Computed values

Crystal; Symmetry; System; Method; Atomic volume [Å3/atom]; experimental value
B20 manganese monosilicide; -; -1.5% biaxial strain in the (001) plane; PBEsol; 10.9; unstrained MnSi (P213): volume 11.82 Å³/atom (diffraction)
α-quartz silica; P3_221; -; PBE; 13.0; volume 12.56 Å³/atom (diffraction)
SnGe3; P-3m1; -; GFN1-xTB (tight binding); 26.3; -
Ba2TiSnO6; Fm-3m; at 8 GPa; PBE; 13.2; -
Cu6InBi; Pmm2; -1.5% biaxial strain in the (001) plane; LDA; 14.0; -
zinc oxide; -; -; PBE; 12.3; volume 11.90 Å³/atom (293 K, diffraction)
scandium tantalate; P-4m2; -; SevenNet-l3i5 (machine-learned potential); 10.8; -
CaFeOS; Pmmm; -; MACE-MPA-0 (machine-learned potential); 18.3; CaFeOS (P63mc): volume 17.29 Å³/atom (293 K, diffraction)
IrCo2Cu2Al10; P4mm; -; PBEsol; 15.6; -
Ti2Mo2SeTe7; P3m1; -; rev-vdW-DF2; 25.5; -
wurtzite SiGe; -; -; PET-MAD-S 1.6 (machine-learned potential); 21.4; -
Ta5TiC6; C2/m; -; PBEsol; 10.8; -